L10 NiZn (P4/mmm): theory against experiment

Lattice constant c. Calculations give 3.282 Å with PBE. In the lab it is 3.22 Å (β1, tetragonal AuCu type), 3.178 Å (tetragonally distorted CsCl type) and 3.19 Å (β1, CuAu (L1_0) type, at 50 at.% Ni, X-ray diffraction).

Volume. Calculations give 11.28 Å³/atom with PBEsol, 11.53 Å³/atom with WC, 11.48 Å³/atom with PET-OMAD-S (machine-learned potential), 12.07 Å³/atom with SevenNet-l3i5 (machine-learned potential), 11.49 Å³/atom with PET-MAD-S 1.6 (machine-learned potential), 12.34 Å³/atom with BEEF-vdW, 12.07 Å³/atom with PBE, 11.01 Å³/atom with LDA, 12.1 Å³/atom with MACE-MPA-0 (machine-learned potential) and 12.12 Å³/atom with optB88-vdW. Experiment gives 12.19 Å³/atom (diffraction).

Lattice constant a. Calculations give 2.713 Å with PBE. Experiment gives 2.747 Å (β1, CuAu (L1_0) type, at 50 at.% Ni, X-ray diffraction), 2.73 Å (L1_0) and 3.87 Å (L1_0, face-centred tetragonal cell).